First-principles data

In2SeS (Cm)
functional: HSE06@PBE
calculated energy gap: 1.17 eV

ZrSe2 (P-3m1)
functional: HSE06 hybrid DFT
remark: doubtful: the step to a band edge, which was taken from another method's bands, may not hold here
calculated energy gap: 0.63 eV
observed: band gap 1.2 eV (1T)